PBEsol gives cubic MnRu$_{2}$As (space group Fm$\bar{3}$m, cubic) an atomic volume of 13.2 Å³ per atom. rev-vdW-DF2 gives Cu substituting for Ni in Ni2HfGe2 (space group I4/mmm) (25% Cu) an electronic DOS in a window of about ±0.4 eV centered on the Fermi energy of 0.478 states/eV per atom. HSE06 gives A15 Ta$_{3}$Au an atomic volume of 17.7 Å³ per atom. As measured, it has a volume of 17.78 Å³/atom (diffraction). HSE06 predicts that the (11-20) surface of KHS (space group R3m) (7.4 Å film) has an electron affinity (EA) of 1.47 eV.